DFT results

Sc2Pd2CuAu (space group Amm2)
functional: PBEsol
formation enthalpy: -0.7 eV/atom

Al₃Ir₂Lu (space group P6/mmm)
functional: BLYP
N(E) within ~0.2 eV of EF: 0.556 states/eV per atom

TaMgN₂ (space group R3̄m)
functional: BEEF-vdW
V/N: 11 Å³/atom

Zn₃PbS₂Te₂ (space group R3m)
functional: r²SCAN
crystallographic density Dx: 5.587 g cm⁻³
average nearest-neighbor distance: 2.529 Å
a-axis lattice constant: 4.047 Å
c lattice constant: 45.42 Å
average nearest-neighbor distance at the 4-coordinate Pb site: 3.126 Å

In₃CuSb₂S₂ (space group P4̄m2)
functional: TM
V/N: 27 Å³/atom

In₃AlSbAs₃ (space group Pm)
functional: PET-OMat-S (machine-learned potential)
Debye temperature ΘD from the average sound velocity: 231.8 K

Ta₂P₂TeSe (space group C2)
functional: SG4
V/N: 18 Å³/atom

BaSbO₃ (space group R3̄)
functional: r²SCAN
V/N: 15 Å³/atom

Ca2PbBr6 (space group C2/m), +2.4% biaxial strain in the (001) plane, other dimensions held
functional: r²SCAN+D3(BJ)
remark: without LO-TO splitting
maximum zone-center phonon frequency (no LO-TO splitting): 222 cm-1

alpha-MgH₂
functional: r²SCAN
modulus of rigidity (Hill average): 38.48 GPa
Young's modulus E in the Hill approximation: 93.31 GPa
second-order elastic constant C11: 78.07 GPa
second-order elastic constant C12: 39.15 GPa
second-order elastic constant C13: 29.88 GPa

Zn₂Mg₃O₅ (space group C2/m), +0.75% biaxial strain in the (010) plane
functional: DSH
theoretical direct band gap: 6.285 eV

Zr₃Y₃Sb₂As₄ (space group P1̄)
functional: r²SCAN
average distance from As to its 6 nearest neighbors: 2.840 Å

GaZnMg₄ (space group P4/mmm)
functional: TM
V/N: 19 Å³/atom

Pb₆S₂Te₃Se (space group Cm)
functional: r²SCAN
remark: doubtful
effective mass of electrons: 0.18 m_0

Y₂Se₃ (space group R3̄c)
functional: AM05
theoretical band gap: 1.9 eV

Ti8CN (space group Fm-3m)
functional: SevenNet-l3i5 (machine-learned potential)
remark: without LO-TO splitting
maximum zone-center phonon frequency (no LO-TO splitting): 513 cm-1

Na₆OPo₂ (space group P3̄m1)
functional: rev-vdW-DF2
remark: doubtful: it includes the strain energy of another functional's geometry
formation enthalpy: -1.0 eV/atom

LaMg₄ (space group I4/m)
functional: MS1
formation enthalpy: -0.1 eV/atom

MgCu2SiTe4 (space group I-42m)
functional: HSE06
theoretical direct band gap: 1.612 eV

Sn₃HfO₈ (space group P4̄m2), -0.5% uniaxial strain along [001]
functional: r²SCAN
average lateral strain: 0.158 %

Ga₅InSe₆ (space group Cm)
functional: rVV10
compression modulus: 29 GPa

fcc Au
functional: vdW-DF3-opt2
V/N: 17 Å³/atom
observed: volume 16.88 Å³/atom (293 K, diffraction)

Nb₃ZrC₄ (space group Pm3̄m)
functional: HSE06
lowest zone-center optical phonon frequency (negative if imaginary): 216.2 cm-1

B₄NP₂As (space group Pm)
functional: LDA
remark: doubtful: it includes the strain energy of another functional's geometry
formation enthalpy: -0.3 eV/atom